Calculated properties

1. MgZn4O5 (Cmc21): r²SCANh calculated minimum direct energy gap 2.65 eV, ρ 5.17 g cm⁻³, energy relative to competing phases 21 meV per atom; vs expt.: Zn0.8Mg0.2O (alloy, Fm-3m): smallest direct gap 4.73 eV (film, abstract says band gap)